Simulation summary

compound & symmetry & system & method & remark & result & lab value \\
\hline
CaZn$_2$Sb$_2$ & - & (10$\bar{1}$1)-oriented slab, thickness ~14 Å, Sn replacing the outermost Zn atoms & hybrid DFT (HSE06) & - & CBM depth below vacuum 3.05 eV & - \\
In$_2$SbP & No. 156 & - & SevenNet-0 (machine-learned potential) & - & elastic stiffness coefficient c$_{44}$ 9.07 GPa; Hill-averaged Poisson ratio 0.363; v$_L$ (polycrystal) 3.217 km s⁻¹; transverse wave speed c$_T$ in a polycrystalline solid 1.490 km s⁻¹; θ$_D$^el 158.4 K & - \\
AlB2-type YB$_2$ & - & v$_\text{B}$ (q = 0) center, biaxially strained by -1% in the (0001) plane, cell of 36 atoms & DFT (r2SCAN) & - & near-Fermi-level density of states (DOS, window half-width ≈ 0.4 eV) 0.321 states/eV per atom & - \\
SrSi2 & - & (11-20) film, about 10 Å thick, with Ba for the outermost Sr & DFT-PBE & - & workfunction 3.03 eV & - \\
IrCuAl2 & Cmme & neutral Al vacancy (12-fold site), 32-atom cell & DFT (r2SCAN) & - & average outward displacement of the defect's nearest neighbors -0.048 Å; greatest distance moved by any host atom 0.263 Å & - \\
TlCl & No. 225 & - & DFT-PBEsol & - & V/N 32.1 Å3/atom & TlCl (Pm-3m): volume = 29.68 Å³/atom (diffraction) \\
CdCl2 & R-3m & sheet, 5 layers & r2SCAN+D3(BJ) & - & CBM depth below vacuum 4.15 eV & - \\
In$_5$GaPAs$_5$ & No. 156 & v$_\text{As}$ (q = 0) center (site 5 of 5), periodic cell with 36 atoms & DFT-PBEsol & doubtful: the moment doesn't fit the electron count, so bands are partly filled on this k-mesh & calculated highest occupied to lowest unoccupied eigenvalue gap 0.000 eV & - \\
CoPtSi2 & Pmc21 & (010) surface, 17.7 Å film & DFT-PBEsol & - & workfunction 4.80 eV & - \\
(110) HfTi$_2$Fe surface & No. 123 & 4.2 Å thick film & DFT (LDA) & doubtful & mean nearest-neighbour distance 2.406 Å; distance between the top and bottom atomic planes of the slab 1.970 Å; shortest interatomic distance 2.267 Å & - \\
Bi$_2$Te$_2$S & No. 160 & freestanding sheet, N = 3 layers & PBE+D3(BJ) & - & mean nearest-neighbour distance 2.973 Å; thickness between the outermost atoms 26.85 Å; average interlayer distance d 9.784 Å & - \\
MgZn$_5$Te$_6$ & No. 1 & v$_\text{Zn}$ (q = 0) center (site 2 of 5), periodic cell with 24 atoms & revTPSS & doubtful: the moment doesn't fit the electron count, so bands are partly filled on this k-mesh & calculated largest gap near E$_F$ 1.443 eV; calculated highest occupied to lowest unoccupied eigenvalue gap 0.000 eV & - \\
Sn$_2$GeSSe$_5$ & No. 8 & - & PBE+D3(BJ) & - & V/N 24.0 Å3/atom & - \\
Mg$_4$H$_7$F & No. 38 & Ag$_\text{Mg}$ center (site 1 of 3), 1-in-8 replacement & DFT-PBEsol & - & energy of substitution 3.45 eV & - \\
ZrTe$_5$ & No. 63 & freestanding sheet, N = 2 layers & DFT (LDA) & doubtful: the k-points may have missed a band edge, or a crossing of bands & ionization potential 4.78 eV & - \\
(001) PdNiSi$_2$ surface & No. 11 & 11.7 Å thick film & DFT (r2SCAN) & doubtful: it includes the strain energy of another functional's geometry & surface energy 1.81 J/m^2 & - \\